Within r2SCAN meta-GGA, InBiSb2Te6 (space group Imm2, orthorhombic) is found to have a ΔHf of -0.09 eV per atom.
Hg4Cd2S3Se3 (space group Cm, monoclinic) (-1.6% biaxial strain in the (100) plane) was studied in GGA-PBEsol, where its energy relative to the unstrained structure equals 1.974 meV atom⁻¹ and its avg. in-plane stress (+ = tension) equals -0.705 GPa.
AlNi2Sr2 (space group Immm, orthorhombic) was studied in PBEsol+DMFT, where its highest long-lived on-site d-electron moment in the paramagnetic (PM) phase equals 0.043 μB, its maximum short-time (τ = 0) d-shell moment equals 0.908 μB and its mass enhancement factor equals 1.164.
Within HSE06 hybrid DFT, Al3In4N7 (space group R3m, rhombohedral) is found to have an atomic volume of 10.6 Å3/atom.
Sc3La3P2As3Sb (space group Cm, monoclinic) was studied in PET-MAD-S 1.6 (machine-learned potential), where its ΔHf equals -1.54 eV per atom.
Within HSE06 hybrid DFT, NbInP2O8 (space group C2/m, monoclinic) is found to have a calculated minimum direct band gap of 3.211 eV and a median optical transition energy E_med of 8.290 eV.
IrNi2Mn3Si6 (space group C2/m, monoclinic) was studied in AM05 (remark: doubtful: it includes the strain energy of another functional's geometry), where its ΔHf equals -0.55 eV per atom.
BaGeAs2O8 (space group C2/m, monoclinic) was studied in SevenNet-l3i5 (machine-learned potential), where its Voigt–Reuss–Hill shear modulus equals 38.55 GPa, its Young's modulus (Voigt–Reuss–Hill average) equals 94.76 GPa, its Voigt-Reuss-Hill Poisson ratio ν_VRH equals 0.229, its longitudinal sound velocity vl (polycrystalline) equals 4.907 km/s, its transverse sound velocity vt of the polycrystalline aggregate equals 2.909 km/s and its θD^el equals 390.5 K.
AgZrLaN (space group Cmcm, orthorhombic) was studied in PET-MAD-S 1.6 (machine-learned potential) (remark: without LO-TO splitting), where its highest Γ-point phonon frequency equals 406 cm⁻¹.
CdZn3S3Se (space group Cm) (on the lattice of MgZn3S3Se) was studied in DD-r2SCANH, where its calculated Eg equals 3.12 eV.
TlMoF6 (space group Fm-3m, cubic) was studied in GGA-PBEsol, where its atomic volume equals 25.1 Å3/atom.
Within PBEsol+DMFT, FeRb2F5 (space group P4/mmm, tetragonal) (+3% uniaxial strain along [001], other dimensions held) is found to have a calculated Eg of 5.83 eV.
Within DFT-LDA, WZrGe (space group P4/nmm, tetragonal) is found to have a density of states within about 0.2 eV of the Fermi energy of 0.665 states/eV per atom.
Experimentally, unstrained MnCo2Si (Fm-3m) has a volume of 11.09 Å³/atom (diffraction). Heusler MnCo2Si (space group Fm-3m) (+1.2% biaxial strain in the (001) plane) was studied in DFT-LDA, where its atomic volume equals 10.6 Å3/atom.
ordered Sn0.75Si0.25C (space group P-6m2, hexagonal) was studied in rev-vdW-DF2, where its atomic volume equals 15.8 Å3/atom.
Within TM, Sc6Zn6SnPb2 (space group C2/m) is found to have a calculated Eg of 0.00 eV.